Simulation summary

crystal; symmetry; method; result; observed
Rb3AgPdO4; C2/m, No. 12; HSE06; theoretical least direct gap 1.57 eV; -
Ca(HSeO3)2·H2O; P-1, No. 2; HSE06; theoretical least direct gap 5.88 eV; -
LiBeF3; Ama2, No. 40; HSE06; theoretical least direct gap 9.87 eV; -
Na3Ba3Bi2Sb; P-62m; HSE06; theoretical least direct gap 1.17 eV; -
K3Cu3Sb2; I-43m, No. 217; r²SCAN+rVV10; theoretical least direct gap 0.77 eV; -
ZnO; F-43m; HSE06; theoretical least direct gap 2.41 eV; band gap = 3.27 eV (zinc blende)
BaAs2Te2S2; P-1, No. 2; r²SCANh; "theoretical least direct gap 0.75 eV; theoretical band gap with spin-orbit coupling 0.70 eV; density 4.45 g/cm³"; -
NbO2Br; P21/m; HSE06; theoretical least direct gap 2.82 eV; -
rock-salt BaS; -; HSE06; theoretical least direct gap 3.19 eV; smallest direct gap = 3.94 eV (NaCl type, single crystal, 2 K, direct gap at X point)
BaV2O6; C2/m, No. 12; r²SCAN+rVV10; theoretical least direct gap 2.82 eV; -
orthorhombic GeSe; -; HSE06; theoretical least direct gap 1.28 eV; smallest direct gap = 1.15 eV (single crystal, room-temperature absorption)
Cs2Ag2ZrTe4; C222; HSE06; theoretical least direct gap 2.37 eV; -
TiWSb2O8; P1; HSE06; "theoretical least direct gap 3.22 eV; theoretical band gap with spin-orbit coupling 3.21 eV"; -
KMg4InAs4; I-4m2, No. 119; HSE06; theoretical least direct gap 1.08 eV; -
BaLa2SiN4; I-42d, No. 122; HSE06; theoretical least direct gap 2.29 eV; -
CaCl2F12; P4/nbm, No. 125; HSE06; theoretical least direct gap 3.73 eV; -
elpasolite K2LiScF6; Fm-3m, No. 225; HSE06; theoretical least direct gap 9.48 eV; -
Cd4AlPS4; I-4, No. 82; HSE06; theoretical least direct gap 2.13 eV; -
Si2N2ICl; Pc; HSE06; theoretical least direct gap 5.01 eV; -
HgBeS2; I-42d, No. 122; HSE06; theoretical least direct gap 2.49 eV; -
RbGaO2; Pbca, No. 61; r2SCAN; theoretical least direct gap 3.84 eV; -
KSnCl3; P212121, No. 19; HSE06; theoretical least direct gap 4.42 eV; -
HfOF2; R-3m; HSE06; theoretical least direct gap 4.90 eV; -
NaVO2F2; P21, No. 4; HSE06; theoretical least direct gap 4.45 eV; -
rock-salt AgCl; Fm-3m; vdW-DF-cx; theoretical least direct gap 3.04 eV; smallest direct gap = 5.15 eV (single crystal, direct transition at zone centre)
CdI; P-3m1; HSE06; theoretical least direct gap 2.46 eV; -
Li2Ge3ON4; Cm, No. 8; HSE06; theoretical least direct gap 3.28 eV; -
AuScCl4; C2/c, No. 15; HSE06; "theoretical least direct gap 3.11 eV; theoretical band gap with spin-orbit coupling 2.88 eV"; -
NaCuHfSe3; Cmcm, No. 63; HSE06; theoretical least direct gap 1.09 eV; NaCuHfSe3 (P21/m): band gap = 1.3 eV (powder, diffuse reflectance)
Ba2TiSnO6; Amm2, No. 38; HSE06; theoretical least direct gap 4.23 eV; -
IrSnAs; P21/c, No. 14; HSE06; "theoretical least direct gap 0.37 eV; theoretical band gap with spin-orbit coupling 0.25 eV; density 11.22 g/cm³"; -
CsCu3O2; P-3m1, No. 164; r²SCAN+rVV10; theoretical least direct gap 1.81 eV; -